Simulation summary

| Formula | Space group | System | Functional | Remark | Result | measured |
|---|---|---|---|---|---|---|
| L12 Ni3Ge | Pm-3m | -4.5% biaxial strain in the (111) plane, other dimensions held | CHGNet 0.3.0 (machine-learned potential) | - | min. optical phonon freq. at Γ (imag. as negative) -108.1 cm^-1 | - |
| Sr6SiGeO2 | Imm2 | at 2 GPa | LDA | - | min. optical phonon freq. at Γ (imag. as negative) 12.25 cm^-1 | - |
| L21 Ru2MnGa | - | - | SevenNet-l3i5 (machine-learned potential) | not the ground state | min. optical phonon freq. at Γ (imag. as negative) -45.56 cm^-1 | - |
| Ca2CuO3 (dicalcium cuprate) | Immm | +0.5% uniaxial strain along [001] | PBEsol | - | min. optical phonon freq. at Γ (imag. as negative) 162.1 cm^-1 | - |
| YNiHgSn2 | I-4m2 | - | SevenNet-l3i5 (machine-learned potential) | - | min. optical phonon freq. at Γ (imag. as negative) -49.74 cm^-1 | - |
| BaPt2Zn2 | I4/mmm | at 3 GPa | r2SCAN | - | min. optical phonon freq. at Γ (imag. as negative) 62.83 cm^-1 | - |
| CaSc2Rh3 | P4/mmm | on the lattice of CaSc2Pt3 | r2SCAN | - | min. optical phonon freq. at Γ (imag. as negative) 69.56 cm^-1 | - |
| SrCa3S4 | P4/mmm | +1.5% uniaxial strain along [110] | r2SCAN | - | min. optical phonon freq. at Γ (imag. as negative) 74.50 cm^-1; orientationally averaged electronic relative permittivity εr,∞ 4.483; directionally averaged long-wavelength refractive index 2.117 | - |
| VNi | P2_1/m | -0.8% uniaxial strain along [010] | r2SCAN | - | min. optical phonon freq. at Γ (imag. as negative) 136.7 cm^-1 | - |
| CaRu2Al3 | P4/mmm | - | rev-vdW-DF2 | - | min. optical phonon freq. at Γ (imag. as negative) 96.63 cm^-1 | - |
| Zn2Ge | Fm-3m | - | LDA | - | min. optical phonon freq. at Γ (imag. as negative) 131.4 cm^-1 | - |
| Ta3Hg | Pm-3n | - | SevenNet-0 (machine-learned potential) | - | min. optical phonon freq. at Γ (imag. as negative) 87.51 cm^-1 | - |
| NiAl (nickel monoaluminide) | Pmmn | - | HSE06 | - | min. optical phonon freq. at Γ (imag. as negative) 117.7 cm^-1 | - |
| LiH (lithium hydride) | R3m | -4.5% biaxial strain in the (0001) plane, other dimensions held | r2SCAN | - | min. optical phonon freq. at Γ (imag. as negative) 240.0 cm^-1; orientationally averaged electronic relative permittivity εr,∞ 3.838; directionally averaged long-wavelength refractive index 1.959; birefringence (ne − no) 0.038 | unstrained LiH (Fm-3m): electronic permittivity 3.6 (low temperature), refractive index 1.9 (prism indices at 436-589 nm extrapolated to infinite wavelength) |
| zinc-blende indium nitride | - | -0.8% biaxial strain in the (001) plane | AM05 | - | min. optical phonon freq. at Γ (imag. as negative) 437.6 cm^-1 | - |
| CaCdOS | P6_3mc | on the lattice of CaCdOSe | SG4 | - | min. optical phonon freq. at Γ (imag. as negative) 47.12 cm^-1; orientationally averaged electronic relative permittivity εr,∞ 5.135; directionally averaged long-wavelength refractive index 2.266; birefringence (ne − no) -0.092 | - |
| CuAg2Al | I4/mmm | - | optB88-vdW | - | min. optical phonon freq. at Γ (imag. as negative) 71.48 cm^-1 | - |
| Ir2Ag3 | R-3m | - | PBEsol | - | min. optical phonon freq. at Γ (imag. as negative) 38.96 cm^-1 | - |
| KLi2Cu3P2 | R-3m | - | r2SCAN | - | min. optical phonon freq. at Γ (imag. as negative) 84.96 cm^-1 | - |
| In2GaAlP4 | P3m1 | at 8 GPa | GAM | - | min. optical phonon freq. at Γ (imag. as negative) 47.35 cm^-1 | - |
| PbGe5Si2 | Pmm2 | - | PET-OMat-S (machine-learned potential) | - | min. optical phonon freq. at Γ (imag. as negative) 49.47 cm^-1 | - |
| TlHfS2Cl | P2_1/m | +1.5% uniaxial strain along [010] | r2SCAN | - | min. optical phonon freq. at Γ (imag. as negative) 26.26 cm^-1; orientationally averaged electronic relative permittivity εr,∞ 5.853; directionally averaged long-wavelength refractive index 2.419 | - |
| Sr2SiO4 | I4/mmm | - | HISS | - | min. optical phonon freq. at Γ (imag. as negative) 152.7 cm^-1 | - |
| CsRbLi4AsP | Pmm2 | - | r2SCAN | - | min. optical phonon freq. at Γ (imag. as negative) 38.15 cm^-1 | - |